Q: What does PBE+D3(BJ) give for a sheet of BiSbTe3 (space group R3m) (layer count 1) (remark: doubtful)?
A: The electron affinity is 4.28 eV.

Q: What does RPBE give for the (110) surface of PbSn4Te5 (space group I4/mmm) (6.4 Å film)?
A: The electron affinity is 3.30 eV.

Task: estimate the GGA-PBEsol result for AuCd (space group R-3m).
Answer: volume 18.3 Å³ per atom
In the lab, AuCd (Pm-3m) shows a volume of 18.30 Å³/atom (diffraction).

Task: estimate the GGA-PBEsol result for ordered NaAgSe0.25S0.25Te0.5 (space group I4mm).
Answer: formation energy -0.54 eV per atom